First-principles data

[PET-OMat-S (machine-learned potential)] SiGe in P3m1, no. 156, -0.75% uniaxial strain along [0001]: lowest optical phonon at the zone centre (negative if imaginary) = 46.63 cm⁻¹
[DFT (PBEsol)] Pb₃Zn₃SSe₅ in P3m1, no. 156: density = 6.139 g/cm³, mean distance to the nearest neighbour = 2.593 Å, lattice constant a = 4.035 Å, lattice constant c = 23.88 Å, mean distance from the Pb site to its 4 nearest neighbours = 2.922 Å
[DFT (PBE)] NaTlI₂ in P4/mmm, no. 123: density = 5.484 g/cm³, mean distance to the nearest neighbour = 3.587 Å, lattice constant a = 4.163 Å, lattice constant c = 8.405 Å, mean distance from the Na site to its 8 nearest neighbours = 3.557 Å
[DFT (PBEsol)] ScPb₂TaO₆ in Pmm2, no. 25, +1% biaxial strain in the (001) plane, other dimensions held: mean distance to the nearest neighbour = 2.056 Å, shortest distance from Sc to its first shell of neighbours = 1.992 Å, longest distance from Sc to its first shell of neighbours = 2.175 Å
[PBE+D3(BJ)] MgZn₃S₄ in Pm3̄m, no. 221 (remark: doubtful): density of states within about 0.2 eV of the Fermi level = 0.075 states/eV per atom
[DFT (r2SCAN)] SnGeSi₁₄ in P4̄2m, no. 111, +4.5% uniaxial strain along [001]: lattice constant a = 5.459 Å, lattice constant c = 11.54 Å, density = 2.822 g/cm³, mean distance to the nearest neighbour = 2.398 Å, shortest distance from Si to its first shell of neighbours = 2.384 Å, longest distance from Si to its first shell of neighbours = 2.550 Å
[DFT (PBE)] PtAl₂ in I4/mmm, no. 139, -3% biaxial strain in the (001) plane: volume = 15 Å³ per atom [experimental value: unstrained PtAl2 (Fm-3m): volume = 17.20 Å³/atom (diffraction)]
[optB86b-vdW+U] ZnCr₂O₄ in Fd3̄m, no. 227, -1.2% biaxial strain in the (001) plane (remark: not the ground state): net magnetic moment = 0.9 μB per atom
[PW91] CoGa3 in P42/mnm, +2% uniaxial strain along [100], other dimensions held: density of states within about 0.4 eV of the Fermi level = 0.415 states/eV per atom
[SevenNet-l3i5 (machine-learned potential)] CoNi₂Mn in P2/m, no. 10: lowest optical phonon at the zone centre (negative if imaginary) = 103.8 cm⁻¹
[HSE06@PBE] InGaAlSb₃ in Imm2, no. 44, -0.5% uniaxial strain along [001]: calculated smallest direct gap = 0.875 eV
[DFT (PBE)] Au₅Bi in R32, no. 155, +1.6% uniaxial strain along [1-100]: density of states within about 0.2 eV of the Fermi level = 0.262 states/eV per atom, energy relative to the unstrained cell = -0.064 meV/atom, uniaxial stress, positive in tension = -0.138 GPa
[PW91] K2TaSbO6 in Fm-3m: calculated smallest direct gap = 2.335 eV
[DFT (PBE)] LiO₄I in I4₁/a, no. 88: calculated band gap = 2.0 eV
[DFT (PBEsol)] Zn₅SSe₂Te₂ in Imm2, no. 44: volume = 24 Å³ per atom
[DFT (PBE)] IrPt2NiSi4 in Pm: lattice constant a = 5.441 Å, lattice constant b = 3.532 Å, lattice constant c = 5.996 Å, density = 10.86 g/cm³, mean distance to the nearest neighbour = 2.396 Å, β of the conventional cell = 90.08 °
[rev-vdW-DF2] SbTaP₂I₂ in P6̄m2, no. 187, on the lattice of SbTaAs2I2: calculated band gap = 0.0 eV
[PET-MAD-S 1.6 (machine-learned potential)] BaB₂ZrO₆ in R3̄, no. 148, +2% biaxial strain in the (0001) plane: volume = 13 Å³ per atom [experimental value: unstrained BaB2ZrO6 (R3c): volume = 13.07 Å³/atom (diffraction)]
[DFT (PBE)] LaTiO₂S in P4/mmm, no. 123, at 4 GPa: lattice constant a = 3.971 Å, lattice constant c = 4.727 Å, density = 5.588 g/cm³, mean distance to the nearest neighbour = 2.226 Å, shortest distance from Ti to its first shell of neighbours = 1.985 Å, longest distance from Ti to its first shell of neighbours = 1.985 Å
[DFT (PBE)] YTe in F4̄3m, no. 216: formation energy = -0.9 eV per atom
[DFT (PBE)] Lu₆AuCd in Pm3̄, no. 200: calculated band gap = 0.0 eV
[PET-OMat-S (machine-learned potential)] La₃FeAl₂O₉ in P4/mmm, no. 123: shear modulus (Hill average) = 114.6 GPa, Young's modulus (Hill average) = 276.6 GPa, elastic constant C11 = 287.1 GPa, elastic constant C12 = 93.52 GPa, elastic constant C13 = 89.08 GPa, elastic constant C33 = 296.0 GPa
[DFT (LDA)] SnPt3S4 in Pmmm: density of states within about 0.2 eV of the Fermi level = 0.188 states/eV per atom
[DFT (r2SCAN)] Sn₃N₄ in P31c, no. 159 (remark: doubtful): hole mass (harmonic mean over directions) = 1.496 m_e